Calculated properties

Crystal; Symmetry; Case; expt.; Theory; Remark; Calculated electronic band gap [eV]
Ge2Sb2Te5; Cm; -; Ge2Sb2Te5 (phase not stated): optical gap 0.5 eV (polycrystal, optical absorption); HSE06; -; 0.00
geikielite (MgTiO3); R-3; (0001) surface, 9.4 Å film; bulk MgTiO3 (R-3): band gap 3.7 eV (298 K); HSEsol; -; 3.71
(110) Al2PtRh surface; P4/mmm; slab thickness = 8.8 Å; -; PBEsol; -; 0.00
beta-quartz BeF2; -; -; -; r2SCAN; -; 8.94
Al2InGa3As6; Cm; -; -; LDA; -; 0.38
HgCdSSe; R3m; -; -; HSE06; -; 0.62
MgCdZn2S4; Cm; -; -; PBE0; -; 3.89
(11-20) alpha-GaLiO2 surface; -; slab thickness = 8.7 Å; bulk GaLiO2 (Pna21): band gap 5.2 eV; HSE06@PBE; -; 4.41
Hg4Cd4Te3SSe4; R3m; -; -; HSE06; -; 0.28
(11-20) wurtzite CdTe surface; P63mc; slab thickness = 13.8 Å; CdTe (P63mc): band gap 1.47 eV (film, UV-Vis absorption); HSE06@PBE; -; 2.07
BiTl2AsCl8; Immm; -; -; HSEsol; -; 1.83
(11-20) ScGa2InN4 surface; P3m1; slab thickness = 8.4 Å; -; HSE06; -; 2.40
(100) SrI2 surface; Pnma; slab thickness = 18.9 Å; -; HSE06@PBE; -; 4.75
Bi2SeTe2; R3m; two-dimensional structure, 2-layer stack; bulk Bi2SeTe2 (R-3m): band gap 0.3 eV; GLLB-SC; -; 1.05
Nb2WMo2; R-3m; (0001) surface, 9.2 Å film; -; r2SCAN; -; 0.00
PtSnSe4; P2/c; -; -; PBE; -; 0.00
(110) PbZn surface; Pm-3m; slab thickness = 15.5 Å; -; RPBE; -; 0.00
(100) CeAsS surface; P4/nmm; slab thickness = 3.9 Å; -; PBE; -; 0.00
AsP; -; (11-20) slab, thickness of about 9 Å, with substitution of the outermost As by Ge; -; revPBE; -; 0.00
Sn4Pb4S4Te3Se; R3m; -; -; HSE06; doubtful: the step to a band edge, which was taken from another method's bands, may not hold here; 0.00
CdZn2Sb2P4; P-42m; -; -; RPBE; -; 0.00
(11-20) Tl2ClBr surface; R-3m; slab thickness = 9.1 Å; -; PBEsol; -; 2.81
(010) AlGa3As2P2 surface; Cm; slab thickness = 7.9 Å; -; HSE06@PBE; -; 1.84
(010) TiHfCSi surface; Pmc21; slab thickness = 4.8 Å; -; PBE; -; 0.00